At the DFT-r2SCAN level, SrTeO3 (P21/m) shows a volume of 17 Å³/atom. Measurements on SrTeO3 (C2) find a volume of 17.89 Å³/atom (295 K, diffraction). At the DFT-r2SCAN level, Pd2AgS3 (P-3m1) shows a volume of 18 Å³/atom. According to DFT-r2SCAN, InLiSe (Aem2) has a volume of 24 Å³/atom. According to DFT-r2SCAN, NaMnZnGe2 (P4/nmm) has a volume of 19 Å³/atom. At the DFT-r2SCAN level, AgP6I (P-1) shows a volume of 27 Å³/atom. According to DFT-r2SCAN, NbNd3O7 (Cmc21) has a volume of 15 Å³/atom. When NbNd3O7 (Cmcm) is measured, the volume is 14.20 Å³/atom (diffraction). At the DFT-r2SCAN level, Au2KAs (P4/nmm) shows a volume of 26 Å³/atom. At the DFT-r2SCAN level, Ta2Hf2Ca3O12 (Pn-3) shows a volume of 13 Å³/atom. At the DFT-r2SCAN level, Cs2HBr3Cl2 (R-3m) shows a volume of 33 Å³/atom. According to DFT-HSE06, Ti2Te3Se3O16 (R-3) has a volume of 15 Å³/atom. At the DFT-HSE06 level, LiGe2S (P-3m1) shows a volume of 21 Å³/atom. According to DFT-r2SCAN, K2NiF4-type TiSr2O4 has a volume of 14 Å³/atom. When it is measured, the volume is 13.58 Å³/atom (diffraction).